{"formula": "VGe3S8", "sg": "Immm", "xc": "PBEsol+DMFT", "remark": "not the ground state", "largest paramagnetic-state d-shell local moment at long times [μ_B]": 0.566, "maximum instantaneous local moment of a d shell [μ_B]": 1.821, "effective mass enhancement": 1.700}
{"formula": "Ca2AuO2Cl", "sg": "R-3m", "xc": "HSE", "calculated minimum direct band gap [eV]": 4.118}
{"formula": "Sr2CuO3", "sg": "Immm", "case": "uniaxial [001] strain of -2%", "xc": "HISS", "calculated band-gap energy [eV]": 0.0, "experiment": "unstrained Sr2CuO3 (single-chain cuprate, Immm): band gap 1.5 eV"}
{"formula": "PtAu2", "sg": "I4/mmm", "xc": "r²SCAN", "electron-phonon resistivity at 300 K [μΩ cm]": 4}
{"formula": "MgCd3S2Te2", "sg": "Pm", "case": "on the lattice of MgZn3S2Te2", "xc": "GGA-PBEsol", "calculated band-gap energy [eV]": 0.9}
{"formula": "In2O3", "sg": "R-3", "xc": "r²SCAN", "a [Å]": 5.551, "cell parameter along the c axis [Å]": 15.13, "ρ [g cm⁻³]": 6.851, "mean nearest-neighbour (NN) spacing [Å]": 2.121, "minimum first-shell distance around In [Å]": 2.105, "first-shell In bond distance (max.) [Å]": 2.335, "experiment": "In2O3 (cubic, Ia-3): density 7.18 g/cm³ (298 K)"}
{"formula": "Cd2Hg2SeS3", "sg": "C2", "xc": "HSE", "heat of formation [eV/atom]": -0.5}
{"formula": "Ca4MgZnO6", "sg": "C2/m", "xc": "GGA-PBEsol", "shear sound speed (polycrystalline) [km/s]": 4.071, "θ_D from the mean sound velocity [K]": 588.2}
{"formula": "Sc7InO12", "sg": "Pm", "xc": "r²SCAN", "mean Sc–neighbor distance (7 nearest neighbors) [Å]": 2.203, "mean In–neighbor distance (7 nearest neighbors) [Å]": 2.273}
{"formula": "LiLuS2", "sg": "P-3m1", "xc": "GGA-PBEsol", "heat of formation [eV/atom]": -1.8}
{"formula": "Y3Rh2Ag", "sg": "P4/mmm", "case": "+0.75% biaxial strain in the (001) plane", "xc": "GGA-PBEsol", "cell volume per atom [Å³/atom]": 21}
{"formula": "Ba3SiS4O", "sg": "R3m", "xc": "WC", "remark": "doubtful: it includes the strain energy of another functional's geometry", "heat of formation [eV/atom]": -1.9}